Calculations on orthorhombic Ba₄O₂TeSe in Amm2 (at the lattice parameters of Sr₄O₂TeSe) with r2SCAN yield a calculated band gap of 1.95 eV. Calculations on C14N2H6SeS in P1 with rVV10 yield a calculated smallest direct gap of 1.575 eV. With DSH, we obtain for tetragonal CBrN in I4mm a calculated band gap of 8.73 eV. With HSE06, we obtain for Fr9Bi2Sb in Immm a volume of 54.8 Å³ per atom. With OFR2, we obtain for SrPdPb3 in I4mm a volume of 28.5 Å³ per atom. Calculations on cubic CaZn in Pm3̄m with LDA (VWN) yield a density of states within about 0.2 eV of the Fermi level of 0.688 states/eV per atom and a mean Fermi velocity of 5.964 10⁵ m/s. With vdW-DF-C09, we obtain for TiPt2Si6 in P-3m1 (on the lattice of TiNi2Si6) a density of states within about 0.2 eV of the Fermi level of 0.393 states/eV per atom. With PET-OMAD-S (machine-learned potential), we obtain for tetragonal LaTa₂Ge₂ in I4/mmm ((100) plane strained biaxially by -0.75%) a volume of 20.1 Å³ per atom. Calculations on orthorhombic BaCaMnO₄ in Fmm2 with ωB97X yield a calculated band gap of 6.75 eV. With PET-OMat-S+D3(BJ) (machine-learned potential), we obtain for rhombohedral BiSbSe₂Te in R3̄m a bulk modulus of 38 GPa. Measurements on BiSbSe2Te (alloy, R-3m) find a bulk modulus of 46.5 GPa (high-pressure X-ray diffraction). Calculations on K2HgSe2 in C2/m with evGW0@r2SCAN yield a calculated band gap of 3.73 eV. Calculations on Pb4SbBr5 in C2/m with PBEsol (remark: doubtful) yield a static permittivity of 35.9. Calculations on tetragonal BaZrPb₂O₆ in P4mm with HSE06 yield a calculated band gap of 1.48 eV. With HSE06, we obtain for cubic Ti₃NbN in Pm3̄m a calculated band gap of 0.00 eV. With LDA, we obtain for orthorhombic MnCoNi₂ in Pmmm a density of states within about 0.4 eV of the Fermi level of 1.339 states/eV per atom and a largest spin moment on one atom of 2.578 μB. Calculations on trigonal SrCd₂As₂ in P3̄m1 with r2SCAN yield a lowest optical phonon at the zone centre (negative if imaginary) of 61.54 cm⁻¹.